{"compound": "AgBPbO4", "space_group": "I-4, no. 82", "method": "r2SCAN", "volume [Å³ per atom]": 13.9}
{"compound": "AlSc2N3", "space_group": "I4/mmm, no. 139", "system": "under biaxial strain of +1% in the (001) plane", "method": "PBEsol", "volume [Å³ per atom]": 10.5}
{"compound": "LiAgSc2Se3Te", "space_group": "P1", "method": "PET-MAD-S 1.6 (machine-learned potential)", "volume [Å³ per atom]": 28.6}
{"compound": "Al5PN2Sb2", "space_group": "Imm2", "method": "r2SCAN", "volume [Å³ per atom]": 18.2}
{"compound": "PdBaO3", "space_group": "P63mc, no. 186", "method": "LDA", "volume [Å³ per atom]": 14.4}
{"compound": "Ag2BaO2", "space_group": "I41/amd, no. 141", "method": "r2SCAN", "volume [Å³ per atom]": 18.5}
{"compound": "monoclinic copper germanium sulfide", "space_group": "Cc, no. 9", "system": "under biaxial strain of -0.75% in the (001) plane", "method": "HISS", "volume [Å³ per atom]": 18.2}
{"compound": "Sr3Zn4", "space_group": "Immm", "method": "PET-OMAD-S (machine-learned potential)", "volume [Å³ per atom]": 27.7}
{"compound": "Zn6CuZr2", "space_group": "P6/mmm, no. 191", "method": "r2SCAN", "volume [Å³ per atom]": 15.8}
{"compound": "Ir2Mo5Ti", "space_group": "P-4m2, no. 115", "method": "r2SCAN", "volume [Å³ per atom]": 15.3}
{"compound": "AlV5", "space_group": "P4/mmm, no. 123", "method": "PBEsol", "volume [Å³ per atom]": 13.3}
{"compound": "BaNi3Li2", "space_group": "P6/mmm", "method": "r2SCAN", "volume [Å³ per atom]": 15.6}
{"compound": "TaHf3N4", "space_group": "P4/mmm, no. 123", "method": "r2SCAN", "volume [Å³ per atom]": 11.3}
{"compound": "HgCdSTe", "space_group": "R3m", "method": "PET-MAD-S 1.6 (machine-learned potential)", "volume [Å³ per atom]": 30.4}
{"compound": "MgPt2CaSr", "space_group": "Imm2, no. 44", "method": "HISS+SOC", "volume [Å³ per atom]": 23.4}
{"compound": "Ga3B2NP4", "space_group": "R3m, no. 160", "method": "PBEsol", "volume [Å³ per atom]": 14.7}
{"compound": "HgP2", "space_group": "I4122, no. 98", "method": "SOGGA", "volume [Å³ per atom]": 21.5}
{"compound": "ZnNa2O2", "space_group": "I4/mmm, no. 139", "method": "PET-OMat-S (machine-learned potential)", "volume [Å³ per atom]": 14.9}
{"compound": "Rb2ZrClI3Br2", "space_group": "Cm", "method": "PBEsol", "volume [Å³ per atom]": 37.1}
{"compound": "L12-ordered CuAu3", "system": "[111] axis strained uniaxially by -1.5%", "observed": "unstrained CuAu3 (Pm-3m): volume 15.58 Å³/atom (diffraction)", "method": "PET-OMAD-S (machine-learned potential)", "volume [Å³ per atom]": 15.6}
{"compound": "GaCl2I", "space_group": "P-1, no. 2", "system": "P = 1 GPa", "method": "MACE-MPA-0+D3(BJ) (machine-learned potential)", "volume [Å³ per atom]": 29.8}
{"compound": "D022 tantalum trialuminide", "system": "under biaxial strain of -1% in the (001) plane", "observed": "unstrained TaAl3 (I4/mmm): volume 15.75 Å³/atom (293 K, diffraction)", "method": "BEEF-vdW", "volume [Å³ per atom]": 15.7}
{"compound": "ZrHf2Se2Te4", "space_group": "P3m1, no. 156", "system": "[11-20] axis strained uniaxially by +1.6%", "method": "r²SCAN+D3(BJ)", "volume [Å³ per atom]": 29.3}
{"compound": "CaRbCsCl4", "space_group": "I4mm, no. 107", "method": "LDA", "volume [Å³ per atom]": 31.3}
{"compound": "RbAuH2I4", "space_group": "I222", "method": "LDA", "volume [Å³ per atom]": 30.2}
{"compound": "magnesium orthotitanate (Mg2TiO4)", "space_group": "Pbam, no. 55", "method": "PBEsol", "volume [Å³ per atom]": 10.2}
{"compound": "chalcopyrite cadmium tin arsenide", "method": "HSE06", "volume [Å³ per atom]": 28.3}
{"compound": "silicon (Si)", "space_group": "Cmcm, no. 63", "observed": "Si (Fd-3m): volume 20.02 Å³/atom (298 K, diffraction)", "method": "r²SCAN+SOC", "volume [Å³ per atom]": 15.0}
{"compound": "K3BiSe4", "space_group": "Cmmm", "method": "LDA", "volume [Å³ per atom]": 29.2}
{"compound": "CuGeSb", "space_group": "P213, no. 198", "method": "MACE-MPA-0 (machine-learned potential)", "volume [Å³ per atom]": 20.3}
{"compound": "CrSbF6", "space_group": "R-3", "method": "PBEsol0", "volume [Å³ per atom]": 15.5}
{"compound": "Al3GaN3P", "space_group": "Amm2, no. 38", "method": "r2SCAN", "volume [Å³ per atom]": 12.7}